Computed values

Pb2Co2RuMn (space group P-3m1), +1.5% [1-100] uniaxial strain, lateral dimensions fixed by r²SCAN → theoretical bandgap energy 0.00 eV
Ba2InSbSe5 (space group Cmc21), +1.5% biaxial strain in the (001) plane by HSE06@PBE → theoretical bandgap energy 1.26 eV [measured: unstrained Ba2InSbSe5 (Cmc21): band gap 1.92 eV (powder)]
SnSi5Ge6 (space group C2) by GGA-PBE → theoretical bandgap energy 0.46 eV
AlGa5N6 (space group P31m) by r²SCAN → theoretical bandgap energy 2.52 eV
L12 Pd3Sn (space group Pm-3m) by HSE → theoretical bandgap energy 0.00 eV
Al8Mn4Ti (space group I4/mmm), under +6.75% shear between [110] and [001] by LDA → theoretical bandgap energy 0.00 eV
MgZnSe2 (space group P3m1) by GW (G₀W₀@PBE) → theoretical bandgap energy 2.70 eV
IrRu2 (space group P-3m1) by RPBE → theoretical bandgap energy 0.00 eV
Al2GaInN4 (space group I-4) by HSE06@PBE → theoretical bandgap energy 3.29 eV
La2O2Se (space group P-3m1), +0.5% biaxial strain in the (10-10) plane by r²SCAN → theoretical bandgap energy 2.71 eV
Li9P2N (space group R-3m), (10-10) biaxial strain, ε∥ = +3%, ε⊥ = 0 by GLLB-SC → theoretical bandgap energy 2.66 eV
In2ZnCe2Li (space group P-6m2) by GGA-PBE → theoretical bandgap energy 0.00 eV